{"formula": "BaBi2", "sg": "Fd-3m", "xc": "BLYP", "volume per atom [Å³ per atom]": 40.1}
{"formula": "cubic IrRuO₃", "sg": "Pm-3m", "xc": "MACE-MPA-0 (machine-learned potential)", "volume per atom [Å³ per atom]": 11.5}
{"formula": "rhombohedral Ag₃AsO₃", "sg": "R3c", "case": "-0.75% biaxial strain in the (0001) plane", "xc": "DFT (r2SCAN)", "volume per atom [Å³ per atom]": 14.1}
{"formula": "orthorhombic Y₃Ir", "sg": "Cmcm", "case": "at 4 GPa", "xc": "DFT (PBEsol)", "volume per atom [Å³ per atom]": 24.4}
{"formula": "TiPtNiMg", "sg": "F-43m", "xc": "DFT (PBEsol)", "volume per atom [Å³ per atom]": 14.3}
{"formula": "monoclinic C₂H₆Cd", "sg": "P2₁/c", "lab value": "volume = 11.16 Å³/atom (150 K, diffraction)", "xc": "rVV10", "volume per atom [Å³ per atom]": 10.3}
{"formula": "Ni3Pt5Si4", "sg": "C2", "xc": "DFT-LDA", "volume per atom [Å³ per atom]": 13.9}
{"formula": "rhombohedral Ga₄In₃P₅As₂", "sg": "R3m", "case": "+1.5% biaxial strain in the (0001) plane", "xc": "DFT (r2SCAN)", "volume per atom [Å³ per atom]": 23.8}
{"formula": "cubic Li₃VO₄", "sg": "I-43m", "lab value": "Li3VO4 (Pmn21): volume = 10.65 Å³/atom (diffraction)", "xc": "DFT (r2SCAN)", "volume per atom [Å³ per atom]": 8.3}
{"formula": "monoclinic Ag₈Al₂P", "sg": "C2/m", "xc": "PET-OMat-S (machine-learned potential)", "volume per atom [Å³ per atom]": 18.1}
{"formula": "bunsenite (NiO)", "lab value": "volume = 9.11 Å³/atom (diffraction)", "xc": "revTPSS", "remark": "not the ground state", "volume per atom [Å³ per atom]": 9.2}
{"formula": "hexagonal TiMo₂TaS₈", "sg": "P-6m2", "xc": "GFN1-xTB (tight binding)", "remark": "doubtful: it relaxed to a cell whose proportions differ from the given one's by over 8%", "volume per atom [Å³ per atom]": 17.5}
{"formula": "C2N4O4Te3", "sg": "C2/c", "case": "at 6 GPa", "xc": "HSE06+D3", "volume per atom [Å³ per atom]": 14.2}
{"formula": "rhombohedral TiWCo₉Cu", "sg": "R3m", "xc": "PET-OMat-S (machine-learned potential)", "volume per atom [Å³ per atom]": 11.5}
{"formula": "MoWCu2Rh2", "sg": "Imm2", "xc": "DFT (r2SCAN)", "volume per atom [Å³ per atom]": 13.7}
{"formula": "orthorhombic Ta₅Nb₄", "sg": "Fmmm", "xc": "PET-OMAD-S (machine-learned potential)", "volume per atom [Å³ per atom]": 17.6}
{"formula": "tetragonal Rb₂MgCl₂Br₂", "sg": "I4/mmm", "xc": "DFT-LDA", "volume per atom [Å³ per atom]": 28.5}
{"formula": "monoclinic Ge₆Se₅Te", "sg": "C2/m", "case": "-1% biaxial strain in the (010) plane", "xc": "DFT (PBEsol)", "volume per atom [Å³ per atom]": 21.9}
{"formula": "trigonal BaSr₂Ti₃O₉", "sg": "P-3m1", "case": "+2.4% uniaxial strain along [11-20]", "xc": "DFT (r2SCAN)", "volume per atom [Å³ per atom]": 12.4}
{"formula": "rhombohedral Ca₂Rh₃Zn", "sg": "R-3m", "xc": "DFT (PBEsol)", "volume per atom [Å³ per atom]": 17.3}
{"formula": "triclinic C₃H₆N₈", "sg": "P-1", "case": "-1% biaxial strain in the (001) plane", "lab value": "unstrained C3H6N8 (P-1): volume = 8.57 Å³/atom (150 K, diffraction)", "xc": "r²SCAN+D4", "volume per atom [Å³ per atom]": 8.2}
{"formula": "rhombohedral Ag₇Cu", "sg": "R-3m", "xc": "GFN1-xTB (tight binding)", "volume per atom [Å³ per atom]": 18.3}
{"formula": "WN", "sg": "Pnma", "lab value": "WN (P-6m2): volume = 10.23 Å³/atom (diffraction)", "xc": "TPSS", "volume per atom [Å³ per atom]": 10.1}
{"formula": "monoclinic CsIBr", "sg": "Cm", "xc": "DFT (PBEsol)", "volume per atom [Å³ per atom]": 49.6}
{"formula": "hexagonal Mn₃Ga", "sg": "P6₃/mmc", "case": "at 2 GPa", "xc": "PET-OMat-S (machine-learned potential)", "remark": "not the ground state", "volume per atom [Å³ per atom]": 11.8}
{"formula": "monoclinic AlIn₅P₄Sb₂", "sg": "Cm", "xc": "DFT (r2SCAN)", "volume per atom [Å³ per atom]": 27.6}
{"formula": "monoclinic Ti₂PtSe₆", "sg": "C2/m", "case": "at 6 GPa", "xc": "HSE06+D3(BJ)", "volume per atom [Å³ per atom]": 18.8}
{"formula": "Mg2Pt4B", "sg": "Cmmm", "xc": "hybrid DFT (HSE06)", "volume per atom [Å³ per atom]": 14.9}
{"formula": "tetragonal In₂AgSb", "sg": "P4/mmm", "xc": "DFT (r2SCAN)", "volume per atom [Å³ per atom]": 24.5}
{"formula": "tetragonal Mg₂SnSe₄", "sg": "I-42m", "xc": "BLYP+D3(BJ)", "volume per atom [Å³ per atom]": 27.1}
{"formula": "monoclinic MgSiAsP", "sg": "Cc", "case": "P1 order with 67% unlike pairs", "xc": "SCAN", "volume per atom [Å³ per atom]": 21.9}
{"formula": "trigonal KLuFeCl₆", "sg": "P312", "xc": "DFT (PBEsol)", "volume per atom [Å³ per atom]": 28.0}